Calculated properties

[r2SCAN+SOC] TiWCu2Rh2 (Imm2): electronic density of states near the Fermi level (within about 0.2 eV) = 0.932 states/eV per atom
[r2SCAN] SnGe3C6 (Imm2): electronic density of states near the Fermi level (within about 0.2 eV) = 0.126 states/eV per atom
[vdW-DF] Ba2FeMoO6 (P4/mmm): electronic density of states near the Fermi level (within about 0.2 eV) = 0.300 states/eV per atom, spin polarization near EF = -48.59 %, largest single-site spin moment (m_max) = 3.566 μB [observed: Ba2FeMoO6 (Fm-3m): ordered moment 4.1 μB (for Fe, give or take 0.1, at 10 K, by neutron diffraction, on a powder)]
[r2SCAN] UFeS3 (Cmcm), +0.8% uniaxial strain along [001] (remark: doubtful: the cell isn't fully relaxed): electronic density of states near the Fermi level (within about 0.2 eV) = 0.192 states/eV per atom, spin polarization near EF = 45.95 %, largest single-site spin moment (m_max) = 3.432 μB, energy relative to the unstrained structure = 0.350 meV per atom, tension-positive uniaxial stress = 0.518 GPa
[HSE06] Hf3AlN2 (Immm): electronic density of states near the Fermi level (within about 0.2 eV) = 0.235 states/eV per atom
[PBEsol] CoNiAg6 (Cmmm): electronic density of states near the Fermi level (within about 0.2 eV) = 0.681 states/eV per atom, largest single-site spin moment (m_max) = 1.848 μB
[r2SCAN] post-perovskite Fe2O3 (Cmcm), +2.4% biaxial strain in the (010) plane: electronic density of states near the Fermi level (within about 0.2 eV) = 0.176 states/eV per atom, spin polarization near EF = 71.43 %, largest single-site spin moment (m_max) = 4.130 μB, half-trace of the in-plane stress tensor (compression negative) = 8.022 GPa [observed: unstrained Fe2O3 (α, R-3c): ordered moment 4.9 μB (for Fe, 4.2 K)]
[PBEsol] LuCuSb2 (P4/nmm): electronic density of states near the Fermi level (within about 0.2 eV) = 0.307 states/eV per atom
[LDA] Ba2YZrO6 (C2/m), (010) in-plane biaxial strain of +1.5%: electronic density of states near the Fermi level (within about 0.2 eV) = 1.012 states/eV per atom
[PBEsol+SOC] Sr2In6Cd (P-3m1): electronic density of states near the Fermi level (within about 0.2 eV) = 0.437 states/eV per atom
[SOGGA11] Co4CuIn3 (P3m1): electronic density of states near the Fermi level (within about 0.2 eV) = 1.317 states/eV per atom, spin polarization near EF = -64.01 %, largest single-site spin moment (m_max) = 1.670 μB
[r2SCAN+rVV10] ZrFeNi6 (P4/mmm): electronic density of states near the Fermi level (within about 0.2 eV) = 0.538 states/eV per atom, spin polarization near EF = -59.23 %, largest single-site spin moment (m_max) = 3.349 μB